HfZrCrN3 (Imm2), at p = 4 GPa
functional: PBE+rVV10L
remark: doubtful
calculated E_g: 0.0 eV

rutile VO2, ↑↓↑↓ spin stacking of (001) planes
functional: WC
electronic density of states near the Fermi level (within about 0.4 eV): 0.759 states/eV per atom
maximum local spin moment: 0.001 Bohr magnetons
energy relative to the ferromagnetically initialized configuration: 76.23 meV per V atom

ZrVMoSi6 (P2)
functional: PET-MAD-S 1.6 (machine-learned potential)
mean atomic volume: 14 A^3/atom

MnCo2Ni (Pmm2)
functional: DFT (PBE)
formation energy per atom: 0.1 eV atom⁻¹

CrFeRh4Ge2 (R-3m)
functional: PW91
electronic density of states near the Fermi level (within about 0.2 eV): 0.900 states/eV per atom
spin polarization near E_F: -15.68 %
maximum local spin moment: 2.967 Bohr magnetons

Na4CuPdF8 (P-1), under biaxial strain of -1.6% in the (100) plane
functional: HSE06 hybrid DFT
maximum local spin moment: 0.812 Bohr magnetons

HfGe2Si3N8 (C2), under biaxial strain of -1% in the (001) plane
functional: r2SCAN meta-GGA
distance from silicon to the furthest atom in its first coordination sphere: 1.812 angstrom
lattice strain perpendicular to the (001) planes: 0.490 %

NbHfSTe3 (P3m1)
functional: DFT-LDA
remark: doubtful: it includes the strain energy of another functional's geometry
formation energy per atom: -0.8 eV atom⁻¹

Si2GeSn (Cm), -3.6% strain along the [100] axis, no transverse cell relaxation
functional: DFT-LDA
calculated E_g: 0.0 eV

Os (P63/mmc)
functional: MACE-MPA-0 (machine-learned potential)
mean atomic volume: 14 A^3/atom
lab value: volume = 13.99 Å³/atom (diffraction)

Ti5Al2C3 MAX phase, under biaxial strain of +3% in the (0001) plane
functional: DFT-LDA
electronic density of states near the Fermi level (within about 0.2 eV): 0.310 states/eV per atom
average in-plane stress (tensile positive): 10.94 GPa

InGa2As3 (I-4m2), under biaxial strain of +1.6% in the (001) plane
functional: CHGNet 0.3.0 (machine-learned potential)
energy relative to the unstrained structure: 1.153 meV/atom
average in-plane stress (tensile positive): 0.479 GPa

Mg4SeTe3 (P3m1), under biaxial strain of +1.5% in the (0001) plane
functional: r2SCAN+rVV10
calculated E_g^dir: 2.518 eV

ScTeCl, two-dimensional crystal, uniaxially strained in-plane by +1.2%, normal to a shortest lattice vector
functional: r2SCAN meta-GGA
CBM depth below vacuum: 4.9 eV

Ti3Al (P63/mmc), -2.25% biaxial (0001) strain at constant perpendicular cell length
functional: DFT (PBEsol)
average nearest-neighbor distance ⟨d_NN⟩: 2.738 angstrom
distance from titanium to the closest atom in its first coordination shell: 2.725 angstrom
distance from titanium to the furthest atom in its first coordination sphere: 2.830 angstrom

RuTiV2O8 (Cm), constrained to the HfTiV2O8 lattice
functional: DFT (PBEsol)
total magnetic moment per atom: 0.0 μ_B/atom

InGaAl2N4 (P-42m)
functional: DFT (PBE)
mean atomic volume: 12 A^3/atom

ZrTiH2 (Pmmm), under biaxial strain of -2% in the (010) plane
functional: PET-OMAD-S (machine-learned potential)
energy relative to the unstrained structure: 3.500 meV/atom
average in-plane stress (tensile positive): -2.683 GPa

TiMoSe2Te2 (Pm), at p = 1.5 GPa
functional: PBE+D3(BJ)
a-axis lattice constant: 5.945 angstrom
b-axis lattice constant: 3.429 angstrom
c lattice constant: 12.93 angstrom
density ρ: 7.095 g/cm³
average nearest-neighbor distance ⟨d_NN⟩: 2.590 angstrom
distance from tellurium to the closest atom in its first coordination shell: 2.718 angstrom

SrMnO3 (Pm-3m)
functional: r2SCAN meta-GGA
remark: not the ground state
maximum local spin moment: 2.724 Bohr magnetons
lab value: ordered moment = 2.6 μB (cubic, for Mn, 77 K)

MoRe6Co (P-6m2), +2% biaxial strain in the (11-20) plane
functional: WC
remark: doubtful: the average over energy may be far from the value at the Fermi level itself, and can even change the other way
electronic density of states near the Fermi level (within about 0.2 eV): 0.891 states/eV per atom

GePtS2Se2 (P3m1), -1.5% biaxial strain in the (0001) plane
functional: optB88-vdW
remark: doubtful: the average over energy may be far from the value at the Fermi level itself, and can even change the other way
electronic density of states near the Fermi level (within about 0.4 eV): 0.173 states/eV per atom

Pt2CoCu9 (P4/mmm)
functional: EAM (force field)
elastic stiffness c44: 86.40 GPa

gamma-TiCu
functional: DFT (PBEsol)
mean atomic volume: 14 A^3/atom
lab value: volume = 14.22 Å³/atom (diffraction)

CsPbI3 (I4/mcm)
functional: AM05
calculated E_g: 1.5 eV

CsAsI4 (Cmmm)
functional: r2SCAN meta-GGA
remark: doubtful
conduction-band effective mass: 0.50 mₑ

Rb2SbBr6 (Fm-3m)
functional: DFT (PBEsol)
mean atomic volume: 33 A^3/atom
lab value: Rb2SbBr6 (I41/amd): volume = 34.54 Å³/atom (diffraction)

GeSSe, two-dimensional crystal, uniaxially strained in-plane by +2.4%, normal to a shortest lattice vector, remaining dimensions unchanged
functional: DFT (PBE)
remark: doubtful
CBM depth below vacuum: 5.7 eV

AlIn2GaO6 (R3)
functional: DFT (PBE)
remark: doubtful
orientationally averaged effective hole mass (harmonic average): 2.019 mₑ

zinc-blende BeS (F-43m), -2% uniaxial strain along [001]
functional: r2SCAN meta-GGA
static dielectric constant ε_0: 7

Zn2SeTe (P3m1)
functional: HSE06@PBE
calculated E_g: 1.2 eV
lab value: ZnSe0.5Te0.5 (alloy, F-43m): band gap = 2.12 eV

ErScAuGa (F-43m)
functional: DFT (PBEsol)
calculated E_g: 0.0 eV